DFT results

With LDA, we obtain for GeIn2O6Si in P31m an ε_∞ (isotropic average) of 3.949, a mean long-wavelength refractive index of 1.987 and a birefringence (n_e − n_o) of 0.066.

With HSE12s, we obtain for rhombohedral Sb (-1.5% biaxial strain in the (10-10) plane) (remark: without LO-TO splitting) a highest-frequency Γ mode without LO–TO splitting of 167 1/cm. In the lab, unstrained Sb (R-3m) shows a highest zone-centre phonon of 155.8 cm⁻¹ (single crystal, 7 K, femtosecond pump-probe reflectivity).

Calculations on LaSF in R-3m with PBEsol yield an E_form of -3.0 eV per atom.

Calculations on CrTi2 in Cmcm (+2.4% uniaxial strain along [010]) with MN15-L yield a near-Fermi-level density of states (DOS, window half-width ≈ 0.2 eV) of 1.379 states/eV per atom.

Calculations on N2OS3 in Cc (at 4 GPa) with DD-r2SCANH yield a calculated minimum direct band gap of 3.711 eV.

Calculations on B20 GeRu (+0.5% uniaxial strain along [110]) with SCAN+rVV10 yield a calculated minimum direct band gap of 0.302 eV. In experiments on unstrained GeRu (B20 cubic, P213), the band gap is 0.15 eV (ceramic, electrical resistivity).

With DD-r2SCANH, we obtain for CrCuO2 in Cmcm (at 4.5 GPa) a calculated electronic band gap of 2.8 eV. Experiment gives CrCuO2 (R-3m) at ambient pressure a band gap of 3.2 eV.

Calculations on As4BaMg2Sr3 in Cm with r2SCAN yield a theoretical density of 4.157 g/cm³, a mean nearest-neighbour (NN) spacing of 2.869 Å, an a of 16.71 Å, a lattice parameter b of 4.469 Å, a cell length c of 8.010 Å and an angle β between the conventional lattice vectors a and c of 90.73 degrees.

With HSE03+SOC, we obtain for BiNaO6Zr2 in R3 a V/N of 14 Å^3/atom.

With WC, we obtain for Tl2Zn in I4/mcm a near-Fermi-level density of states (DOS, window half-width ≈ 0.2 eV) of 0.435 states/eV per atom.

Calculations on CuGa2LiS3Se in Cm with PBEsol (remark: doubtful) yield a directionally averaged hole effective mass (harmonic mean) of 0.510 m0.

Calculations on BiLaNa2S4 in P2/m with r2SCAN yield a theoretical density of 4.383 g/cm³, a mean nearest-neighbour (NN) spacing of 2.877 Å, an a of 7.093 Å, a lattice parameter b of 4.139 Å, a cell length c of 7.155 Å and an angle β between the conventional lattice vectors a and c of 109.7 degrees.

Calculations on MoNbS6V in Cm (-1% biaxial strain in the (001) plane) with rVV10 yield a calculated electronic band gap of 0.0 eV.

With HSE06, we obtain for CuPtRh2 in I4/mmm (on the lattice of IrRh2Pt) a near-Fermi-level density of states (DOS, window half-width ≈ 0.2 eV) of 0.758 states/eV per atom and a Fermi-surface average of v_F of 3.372 10⁵ m/s.

Calculations on CdHg5S4Te2 in P3m1 (+1% uniaxial strain along [11-20]) with HISS yield a calculated electronic band gap of 0.0 eV.

Calculations on MgPb2SSe2 in Imm2 (-0.75% uniaxial strain along [100]) with TM yield a V/N of 25 Å^3/atom.

Calculations on MgCdGe2As4 in I-4 (-1% uniaxial strain along [100]) with PBE0 yield a calculated minimum direct band gap of 1.690 eV, a strain energy per atom of 0.469 meV per atom and a uniaxial stress (tension positive) of -0.595 GPa.

Calculations on LaLuO3 in R-3 with B3PW91 yield a calculated minimum direct band gap of 6.159 eV. When LaLuO3 (perovskite, Pnma) is measured, the optical gap is 5.6 eV.

With SOGGA, we obtain for Ca2CuZn6 in P-3m1 a V/N of 17 Å^3/atom.

With PBEsol, we obtain for AgInMnSe3 in P1 a transverse sound velocity v_t of the polycrystalline aggregate of 1.545 km s⁻¹ and a Θ_D (elastic) of 175.7 K.

With r2SCAN, we obtain for fluorite-type PtSn2 (+2.4% biaxial strain in the (110) plane) a V/N of 23 Å^3/atom. In experiments on unstrained PtSn2 (Fm-3m), the volume is 22.25 Å³/atom (diffraction).

With LDA, we obtain for AuCu4In in F-43m a V/N of 13 Å^3/atom.

Calculations on CaGe4O9 in C2 with r2SCAN yield a static dielectric constant of 12.

With r2SCAN, we obtain for Sr2ZrTiO6 in Pm an E_form of -3.4 eV per atom.